Computed values

## TaMoS4 in P-6m2, +1% biaxial strain in the (0001) plane
optB88-vdW results
lowest zone-center optical phonon frequency (negative if imaginary): 22.78 cm^-1

## eta-AuSn$_{4}$ in Ccce, #68
DFT (PBEsol) results
average volume per atom: 24.9 Å³ per atom
experiment: AuSn4 (Aea2): volume 24.84 Å³/atom (diffraction)